{"compound": "KAuC2 (110) surface", "space_group": "P4/mmm, tetragonal", "system": "9.0 Å thick film", "method": "optB88-vdW", "electron affinity [eV]": 3.20}
{"compound": "ordered ZnSe0.4Te0.6 (100) surface", "space_group": "Imm2, orthorhombic", "system": "6.3 Å thick film", "method": "DFT (LDA)", "electron affinity [eV]": 3.57}
{"compound": "K4H3F", "space_group": "I4/mmm", "system": "(100) surface, 13.7 Å film", "method": "hybrid DFT (HSE06)", "electron affinity [eV]": 0.62}
{"compound": "Pt7Ag5 (001) surface", "space_group": "C2/m, monoclinic", "system": "20.6 Å thick film", "method": "MACE-MPA-0 (machine-learned potential)", "surface energy [J/m²]": 1.17}
{"compound": "SiGe", "space_group": "R3m", "system": "neutral Si vacancy (site 1 of 8), 48-atom cell, Si-rich", "method": "DFT-PBEsol", "remark": "doubtful", "defect formation energy [eV]": 2.11}
{"compound": "ScZr2Zn5", "space_group": "I4/mmm", "system": "(100) surface, 8.9 Å film", "method": "DFT (LDA)", "remark": "doubtful: it includes the strain energy of another functional's geometry", "surface energy [J/m²]": 1.97}
{"compound": "NbMoRuC", "space_group": "P-6m2, hexagonal", "system": "substitutional Ta on the Nb site (TaNb), on 1 of 8 sublattice sites", "method": "DFT (r2SCAN)", "substitution energy [eV]": -0.15}
{"compound": "PbTiO3 (010) surface", "space_group": "C2/m, monoclinic", "system": "7.6 Å thick film", "method": "DFT (LDA)", "ionization potential [eV]": 5.46, "lab value": "PbTiO3 (P4mm): ionisation energy 6.9 eV (valence band maximum relative to vacuum)"}
{"compound": "Pd8Sn (110) surface", "space_group": "I4/mmm, tetragonal", "system": "17.6 Å thick film", "method": "DFT (r2SCAN)", "mean distance to the nearest neighbour [Å]": 2.770, "distance between the film's outermost nuclei [Å]": 15.74, "shortest distance between two atoms [Å]": 2.744}
{"compound": "InGaAsSb", "space_group": "Cm", "system": "(010) surface, 10.8 Å film", "method": "DFT (LDA)", "ionization potential [eV]": 4.84}
{"compound": "CuIn (100) surface", "space_group": "I4/m, tetragonal", "system": "4.7 Å thick film", "method": "hybrid DFT (HSE06)", "calculated band gap [eV]": 0.00}
{"compound": "NiAuSn6 (11-20) surface", "space_group": "R-3, rhombohedral", "system": "12.7 Å thick film", "method": "SOGGA", "remark": "doubtful: it includes the strain energy of another functional's geometry", "surface energy [J/m²]": 0.71}
{"compound": "Sc5Au4In (101) surface", "space_group": "P4/mmm, tetragonal", "system": "13.2 Å thick film", "method": "hybrid DFT (HSE06)", "density of states within about 0.2 eV of the Fermi level [states/eV per atom]": 0.372}
{"compound": "cubic double perovskite Sr2AlNbO6", "system": "substitutional Co on the Nb site (CoNb), on 1 of 4 sublattice sites", "method": "TM", "net spin moment of the cell [μB]": 1.998, "largest spin moment on one atom [μB]": 1.128}
{"compound": "BaCrO4 (100) surface", "space_group": "I4_1/amd, tetragonal", "system": "3.9 Å thick film", "method": "DFT-PBEsol", "calculated band gap [eV]": 2.91, "lab value": "bulk BaCrO4 (Pnma): optical gap 2.63 eV (at an unstated temperature)"}
{"compound": "ZnMoO4", "space_group": "P2/c, monoclinic", "method": "DFT (LDA)", "calculated widest gap near the Fermi level [eV]": 2.152, "calculated gap between filled and empty levels [eV]": 2.152, "lab value": "optical gap 3.17 eV (at an unstated temperature, by optical absorption, on a powder of microcrystals)"}
{"compound": "CoNi6Cu", "space_group": "P4/mmm, tetragonal", "method": "PBEsol+DMFT", "largest lasting moment of a d shell in the paramagnet [μB]": 1.319, "largest instantaneous moment of a d shell [μB]": 1.760}
{"compound": "Cu2STe", "space_group": "I-42d", "system": "(110) surface, 5.8 Å film", "method": "BEEF-vdW", "work function [eV]": 5.64}
{"compound": "Pt2GaSi (001) surface", "space_group": "P2_1/m, monoclinic", "system": "6.2 Å thick film", "method": "DFT-PBEsol", "surface energy [J/m²]": 1.43}
{"compound": "V4Mo5", "space_group": "I4/mmm", "system": "(110) surface, 19.4 Å film", "method": "DFT (r2SCAN)", "work function [eV]": 4.65}
{"compound": "ordered Sr2SnSb0.5P1.5", "space_group": "Cm, monoclinic", "method": "DFT-PBEsol", "energy of formation [eV per atom]": -0.81}
{"compound": "ordered Sc0.75Ga0.25N", "space_group": "C2/c, monoclinic", "method": "DFT-PBEsol", "energy of formation [eV per atom]": -1.57}
{"compound": "Ta4NbC4", "space_group": "I4/m, tetragonal", "system": "substitutional S on the C site (SC), on 1 of 16 sublattice sites", "method": "DFT (r2SCAN)", "lattice constant a [Å]": 7.052, "lattice constant c [Å]": 4.499, "mean distance from the doped site to its 6 nearest neighbours [Å]": 2.421, "change in volume per atom [%]": 2.234}
{"compound": "Ta2WMo5N8", "space_group": "P3m1", "system": "Bi substituting for Mo (site 2 of 5), 5% Bi", "method": "DFT-PBEsol", "density of states within about 0.4 eV of the Fermi level [states/eV per atom]": 0.385}